[MS0] trigonal Sr3FeNb2O9 in No. 164: total magnetic moment per atom = 0.00 μ_B/atom
[DFT (r2SCAN)] tetragonal Mn3FeAl4 in No. 123 (remark: doubtful: it relaxed to a cell whose proportions differ from the given one's by over 8%): total magnetic moment per atom = 1.16 μ_B/atom
[hybrid DFT (HSE06)] Y6AlCr2N3 in C2/m (remark: not the ground state): total magnetic moment per atom = 0.68 μ_B/atom
[DFT (PBEsol)] MgMnSi in P4/nmm: total magnetic moment per atom = 0.54 μ_B/atom
[hybrid DFT (HSE06)] monoclinic Ba2SrNiO4 in No. 15: total magnetic moment per atom = 0.25 μ_B/atom
[DFT (r2SCAN)] rhombohedral NiO in No. 166, -1.5% uniaxial strain along [11-20]: total magnetic moment per atom = 0.00 μ_B/atom
[OFR2] trigonal CrW2Ni9 in No. 164: total magnetic moment per atom = 0.47 μ_B/atom
[DFT (PBEsol)] monoclinic CoCu5 in No. 12: total magnetic moment per atom = 0.24 μ_B/atom
[WC] orthorhombic CrFe2Pd2 in No. 69 (remark: doubtful): total magnetic moment per atom = 0.71 μ_B/atom
[DFT (r2SCAN)] cubic Ba2GdTaO6 in No. 225: total magnetic moment per atom = 0.70 μ_B/atom
[DFT (PBEsol)] tetragonal NiAu in No. 129, at 4 GPa: total magnetic moment per atom = 0.23 μ_B/atom
[HSE12s] EuC2 in I4/mmm: total magnetic moment per atom = 2.33 μ_B/atom [experiment: EuC2 (C2/c): saturation moment per atom = 2.233 μB (ceramic, 2.5 K, vibrating sample magnetometry up to 14 T)]
[WC] θ-MnN in No. 139, +3% uniaxial strain along [110]: total magnetic moment per atom = 0.00 μ_B/atom
[DFT-LDA] rhombohedral CrTiCN in No. 160, at 7.5 GPa: total magnetic moment per atom = 0.00 μ_B/atom
[r2SCAN+rVV10] monoclinic CoIr3Ni in No. 8: total magnetic moment per atom = 0.56 μ_B/atom
[OFR2] tetragonal Co2PdPt in No. 123: total magnetic moment per atom = 1.13 μ_B/atom
[DFT (PBEsol)] monoclinic wolframite-type CuWO4 in P2/c, +3% biaxial strain in the (010) plane (remark: not the ground state): total magnetic moment per atom = 0.16 μ_B/atom
[PBEsol+U] trigonal Ca2FeO3 in No. 164: total magnetic moment per atom = 0.67 μ_B/atom
[DFT-LDA] Co4Al3Sn in P4/mmm, on the lattice of Co4Al3Ge: total magnetic moment per atom = 0.10 μ_B/atom
[optB88-vdW] tetragonal Sr2Au2CoO2S2 in No. 139: total magnetic moment per atom = 0.24 μ_B/atom
[DFT-LDA] orthorhombic FePt2 in No. 71: total magnetic moment per atom = 1.14 μ_B/atom
[BEEF-vdW] HfVS4 in P2/m (remark: doubtful: it relaxed to a cell whose proportions differ from the given one's by over 8%): total magnetic moment per atom = 0.17 μ_B/atom
[hybrid DFT (HSE06)] orthorhombic CrNi5 in No. 65: total magnetic moment per atom = 1.31 μ_B/atom
[DFT-LDA] tetragonal Co5Al4Ge in No. 123, +1% uniaxial strain along [001]: total magnetic moment per atom = 0.10 μ_B/atom
[DFT (r2SCAN)] MoCo3 in I4/mmm, on the lattice of MoPt3 (remark: doubtful): total magnetic moment per atom = 1.18 μ_B/atom
[DFT (r2SCAN)] cubic MnRu2As in No. 225: total magnetic moment per atom = 1.01 μ_B/atom
[hybrid DFT (HSE06)] tetragonal FeRh4 in No. 87 (remark: not the ground state): total magnetic moment per atom = 0.99 μ_B/atom
[MN15-L] cubic MoCu3 in No. 221, on the lattice of MoZn3: total magnetic moment per atom = 0.98 μ_B/atom
[MS2] FeRu2Al in R-3m: total magnetic moment per atom = 0.00 μ_B/atom
[v2-sregTM] orthorhombic FePb2 in No. 69: total magnetic moment per atom = 0.00 μ_B/atom
[DFT (r2SCAN)] orthorhombic ZrV2O in No. 65: total magnetic moment per atom = 0.26 μ_B/atom
[hybrid DFT (HSE06)] Rb2MnBr4 in I4/mmm (remark: not the ground state): total magnetic moment per atom = 0.71 μ_B/atom